Simulation summary

Calculations on Au substituting for Sc (8-fold site) in Ge3Sc5 in P6_3/mcm, No. 193 (1 in 20) with r²SCAN yield an a-axis lattice constant of 7.947 Å, a lattice constant c of 5.853 Å, an average of the 8 shortest interatomic distances from the doping site of 2.902 Å and a ΔV_atom/V_atom of -0.537 %. With GGA-PBEsol, we obtain for Na substituting for Hf in Bi4HfZr3 in Pmmn, No. 59 (1 in 4) an a-axis lattice constant of 5.636 Å, a unit-cell parameter b of 11.27 Å, a lattice constant c of 6.213 Å, an average of the 10 shortest interatomic distances from the doping site of 3.227 Å and a ΔV_atom/V_atom of 0.709 %. Calculations on a (11-20) film of Au4BaLa (about 7 Å thick (on the ordered crystal's own axes)) with GGA-PBEsol yield an a-axis lattice constant of 7.794 Å, a unit-cell parameter b of 8.244 Å, a mean NN distance of 2.930 Å and a thickness excluding van der Waals radii of 4.817 Å. With r²SCAN, we obtain for AuCl3K4 in Pm-3m, No. 221 an a-axis lattice constant of 6.395 Å. With r²SCAN, we obtain for Hf substituting for Pd in B2 AlPd in Pm-3m, No. 221 (6.25% Hf) an a-axis lattice constant of 3.073 Å, an average of the 8 shortest interatomic distances from the doping site of 2.764 Å and a ΔV_atom/V_atom of 2.196 %. With r²SCAN, we obtain for Au2InZn2 in P4/mbm, No. 127 an a-axis lattice constant of 7.888 Å and a lattice constant c of 2.884 Å. Calculations on C substituting for N (site 5 of 5) in Al2In4N5P in P3m1, No. 156 (1 in 15) with r²SCAN yield an a-axis lattice constant of 3.505 Å, a lattice constant c of 17.36 Å, an average distance from the dopant site to its nearest neighbor of 1.899 Å and a ΔV_atom/V_atom of 0.199 %. With GGA-PBEsol, we obtain for Pd substituting for Ni (next to 4 Fe, 4 Mn and 4 Ni) in Mn2Fe3Ni3 in P4mm (1 in 12) (remark: doubtful) an a-axis lattice constant of 3.505 Å, a lattice constant c of 7.037 Å, an average of the 12 shortest interatomic distances from the doping site of 2.537 Å and a ΔV_atom/V_atom of 1.908 %. With r²SCAN, we obtain for Nb substituting for Zn in sphalerite zinc telluride (1 in 16) an a-axis lattice constant of 6.142 Å, an average of the 4 shortest interatomic distances from the doping site of 2.772 Å and a ΔV_atom/V_atom of 1.377 %. With r²SCAN, we obtain for Ge substituting for Al in CuAlTe2 in I-42d (1 in 8) an a-axis lattice constant of 6.060 Å, a lattice constant c of 12.04 Å, an average of the 4 shortest interatomic distances from the doping site of 2.760 Å and a ΔV_atom/V_atom of 0.872 %. With r²SCAN, we obtain for Ga2RuSc4Zn in R-3m, No. 166 an a-axis lattice constant of 4.662 Å, a lattice constant c of 22.79 Å, a ρ of 5.642 g/cc, a mean NN distance of 2.813 Å and a shortest nearest-neighbor distance of 2.785 Å. Calculations on La substituting for Sr in CaInNSr2 in P4/mmm, No. 123 (1 in 16) with r²SCAN yield an a-axis lattice constant of 5.328 Å, a lattice constant c of 4.861 Å, an average of the 2 shortest interatomic distances from the doping site of 2.451 Å and a ΔV_atom/V_atom of -0.333 %. Calculations on Y substituting for Sn in ζ′-Au5Sn (1 in 4) with GGA-PBEsol yield an a-axis lattice constant of 5.094 Å, a lattice constant c of 14.41 Å, an average of the 12 shortest interatomic distances from the doping site of 2.956 Å and a ΔV_atom/V_atom of 0.648 %. With r²SCAN, we obtain for B substituting for C in C4CoHgN4S4 in I-4, No. 82 (25% B) an a-axis lattice constant of 11.06 Å, a lattice constant c of 4.705 Å, an average distance from the dopant site to its nearest neighbor of 1.297 Å and a ΔV_atom/V_atom of 1.798 %. With r²SCAN, we obtain for Al substituting for Co in Co2La2Si in R-3m, No. 166 (1 in 14) an a-axis lattice constant of 3.946 Å, a lattice constant c of 26.06 Å, an average of the 10 shortest interatomic distances from the doping site of 2.743 Å and a ΔV_atom/V_atom of 0.632 %. With r2SCAN+rVV10, we obtain for Sb substituting for Se in SeSnTeZn in Cm, No. 8 (1 in 9) an a-axis lattice constant of 12.18 Å, a unit-cell parameter b of 4.204 Å, a lattice constant c of 4.406 Å, an average distance from the dopant site to its nearest neighbor of 2.732 Å and a ΔV_atom/V_atom of -0.196 %. With HSE, we obtain for pinchite (Cl2Hg5O4) an a-axis lattice constant of 6.196 Å, a unit-cell parameter b of 11.90 Å and a lattice constant c of 11.70 Å. In experiments on it, a = 6.105, b = 11.619, c = 11.71 Å (diffraction, on the paper's own axes). Calculations on Mg2NdSi2 in P4/mmm with GGA-PBEsol yield an a-axis lattice constant of 4.202 Å, a lattice constant c of 5.789 Å, a ρ of 4.045 g/cc, a mean NN distance of 2.643 Å and an average distance d_avg from Nd to the 16 nearest atoms of 3.380 Å. Calculations on a substitutional Re dopant in W (wolfram) in Im-3m, No. 229 (1 in 32) with r²SCAN yield an a-axis lattice constant of 3.168 Å, an average of the 8 shortest interatomic distances from the doping site of 2.738 Å and a ΔV_atom/V_atom of -0.261 %. With HSE, we obtain for C3Ca3Se in P-6m2, No. 187 an a-axis lattice constant of 4.079 Å, a lattice constant c of 9.241 Å, a ρ of 2.933 g/cc, a mean NN distance of 2.124 Å and a shortest nearest-neighbor distance of 1.324 Å. Calculations on Y substituting for Ta in wolframite-type gallium orthotantalate (1 in 4) with r²SCAN yield an a-axis lattice constant of 4.674 Å, a unit-cell parameter b of 5.603 Å, a lattice constant c of 5.069 Å, an average of the 6 shortest interatomic distances from the doping site of 2.238 Å and a ΔV_atom/V_atom of 4.244 %. With r²SCAN, we obtain for Ag substituting for Bi in Sc4ZrNi2Bi in Fmmm (1 in 4) an a-axis lattice constant of 9.713 Å, a unit-cell parameter b of 9.721 Å, a lattice constant c of 13.75 Å, an average of the 10 shortest interatomic distances from the doping site of 3.048 Å and a ΔV_atom/V_atom of -0.939 %. Calculations on C substituting for Sn (site 1 of 2) in Si5Sn3 in I-42m, No. 121 (1 in 15) with r²SCAN yield an a-axis lattice constant of 5.778 Å, a lattice constant c of 11.53 Å, an average of the 4 shortest interatomic distances from the doping site of 2.014 Å and a ΔV_atom/V_atom of -4.538 %. With GGA-PBEsol, we obtain for Ru substituting for Ni in L12 Ni3Fe in Pm-3m (1 in 24) an a-axis lattice constant of 3.500 Å, an average of the 12 shortest interatomic distances from the doping site of 2.503 Å and a ΔV_atom/V_atom of 0.995 %.